First-principles data

formula; symmetry; system; functional; remark; result; experiment
tetragonal Sr2NbRuO6; P4/mcc; -; PBEsol; -; atomic volume 12.4 Å^3/atom; -
TiZrN2; P-6m2; -; PBE; -; DOS near EF (about ±0.2 eV) 0.273 states/eV per atom; -
Mo7CrN8; P3m1; -; WC; doubtful: it includes the strain energy of another functional's geometry; enthalpy of formation -0.61 eV atom⁻¹; -
cubic SrTiO3; Pm-3m; -; r2SCAN; doubtful: it includes the strain energy of another functional's geometry; enthalpy of formation -3.48 eV atom⁻¹; formation enthalpy = -1672.4 kJ/mol (298 K)
cubic perovskite potassium manganese trifluoride; Pm-3m; -; r2SCAN; -; atomic volume 14.6 Å^3/atom; volume = 14.68 Å³/atom (240 K, diffraction)
alpha′-FeCo; -; -; MACE-MPA-0 (machine-learned potential); -; bulk modulus 212 GPa; bulk modulus = 188 GPa (300 K)
monoclinic NbWS4; Cm; -; r²SCAN+D3(BJ); -; atomic volume 18.5 Å^3/atom; -
orthorhombic Mg2CrMoO8; Amm2; -2.25% strain applied along the [100] axis; HSE06; doubtful: the run may have ended in a false, metastable or unconverged electronic or spin state; theoretical band gap 3.87 eV; -
hexagonal ordered Hf0.5Zr0.5; P-6m2; +2% (0001) biaxial strain; PBE; -; "DOS near EF (about ±0.2 eV) 0.872 states/eV per atom; Fermi velocity averaged over the Fermi surface 3.192 10⁵ m/s"; -
tetragonal RuNiCuAl2; I4mm; -; MACE-MPA-0 (machine-learned potential); -; atomic volume 13.0 Å^3/atom; -
gamma-TaNO; -; -0.5% strain applied along the [010] axis; PBEsol; -; "lattice constant a 13.09 Å; cell parameter along the b axis 3.847 Å; cell parameter along the c axis 6.704 Å; theoretical density 8.714 g/cm³; average nearest-neighbor distance ⟨dNN⟩ 1.945 Å; shortest Ta–X distance (X in the first shell) 1.911 Å"; TaNO (C2/m): a = 12.931, b = 3.874, c = 6.698 Å (powder X-ray diffraction, on the paper's own axes)
Nowotny–Juza lithium zinc arsenide; -; -; rSCAN; -; atomic volume 17.2 Å^3/atom; -
rhombohedral CoNi3Si4; R3; -; PBEsol; -; atomic volume 10.9 Å^3/atom; -
La2Fe3AuSi4; P-4m2; -; SevenNet-0 (machine-learned potential); "not the ground state; without LO-TO splitting"; top zone-centre optical mode 393 cm^-1; -
monoclinic Sc2GeTiO7; Cm; -; r2SCAN; -; atomic volume 12.9 Å^3/atom; -
Fe3Pt2Pd3Ni4; P2/m; -; PBEsol; -; "DOS near EF (about ±0.4 eV) 0.911 states/eV per atom; spin polarisation in the vicinity of the Fermi level -52.61 %; max. atomic spin moment ms 3.096 μB"; -
orthorhombic Sr4MoVO8; Cmmm; -; PBE+U; -; atomic volume 14.3 Å^3/atom; -
tetragonal Li2LuCl5; I4/m; -1.5% strain applied along the [110] axis; WC; -; atomic volume 22.4 Å^3/atom; -
trigonal ZrTe2 (zirconium(IV) telluride); P-3m1; with the lattice vectors of IrTe2; r²SCAN+rVV10; -; "DOS near EF (about ±0.2 eV) 0.290 states/eV per atom; Fermi velocity averaged over the Fermi surface 4.274 10⁵ m/s"; -
hexagonal TaMoS4; P-6m2; -; PBE+D3(BJ); -; "lattice constant a 3.227 Å; cell parameter along the c axis 12.00 Å; theoretical density 6.213 g/cm³; average nearest-neighbor distance ⟨dNN⟩ 2.433 Å"; -
tetragonal Ca2HgH6; I4/mmm; -; r2SCAN; -; DOS near EF (about ±0.2 eV) 0.060 states/eV per atom; -
beta-quartz germanium oxide; -; at 6 GPa; PBE; doubtful; "cell parameter along the c axis 6.016 Å; average nearest-neighbor distance ⟨dNN⟩ 1.749 Å; avg. NN distance at the Ge site (4 neighbors) 1.749 Å"; -
trigonal ordered Sn0.125Si0.875C; P3m1; -; GFN1-xTB (tight binding); -; "shear sound speed (polycrystalline) 5.829 km/s; Debye characteristic temperature from elastic data 852.1 K"; -
cubic ZnO (zinc(II) oxide); F-43m; -; r²SCAN+rVV10; -; "Poisson's ratio (Hill) 0.383; polycrystalline longitudinal sound velocity 5.976 km/s; shear sound speed (polycrystalline) 2.604 km/s; Debye characteristic temperature from elastic data 385.8 K"; "ZnO (P63mc): transverse speed of sound = 2.86 km/s (298 K), Debye temperature = 414 K (calorimetric, T→0 limit from published cryogenic heat capacities); ZnO (zincite, P63mc): Poisson's ratio = 0.357 (polycrystal, 298 K, 99% dense, ultrasonic interferometry), longitudinal speed of sound = 6.4 km/s"
rhombohedral Ni2PF; R-3m; -; PBE; -; "DOS near EF (about ±0.2 eV) 0.369 states/eV per atom; Fermi velocity averaged over the Fermi surface 2.446 10⁵ m/s"; -
rhombohedral Ga8P3NAs4; R3m; +1.5% (0001) biaxial strain; GFN1-xTB (tight binding); -; "strain-induced change in total energy 3.983 meV per atom; avg. in-plane stress (+ = tension) 1.868 GPa"; -
NbSSe; R3m; -; r²SCAN+D3(BJ); -; "theoretical density 5.428 g/cm³; average nearest-neighbor distance ⟨dNN⟩ 2.513 Å; avg. NN distance at the Nb site (6 neighbors) 2.535 Å"; -
tetragonal LaFePS; P4/nmm; -; MACE-MPA-0 (machine-learned potential); -; "modulus of rigidity (Hill average) 40.18 GPa; Hill Young's modulus EH 107.9 GPa; elastic tensor component C11 172.7 GPa; elastic tensor component C12 45.28 GPa; elastic tensor component C13 109.8 GPa; elastic tensor component C33 198.6 GPa"; -
trigonal Ag2Ga3; P-3m1; with the lattice vectors of Ni2Ga3; PBE; doubtful; DOS near EF (about ±0.2 eV) 0.324 states/eV per atom; -
TiSiO4; Cmmm; +1.5% biaxial strain in the (001) plane; B3LYP; -; theoretical minimum direct band gap 2.977 eV; -
InGaAl2O6; R3; -; LDA; -; enthalpy of formation -2.64 eV atom⁻¹; -
orthorhombic ordered Pd2Ge0.75Si0.25; Pmm2; at 16 GPa; r2SCAN; -; "maximum first-shell bond length around palladium 2.823 Å; ΔV/V -7.680 %"; -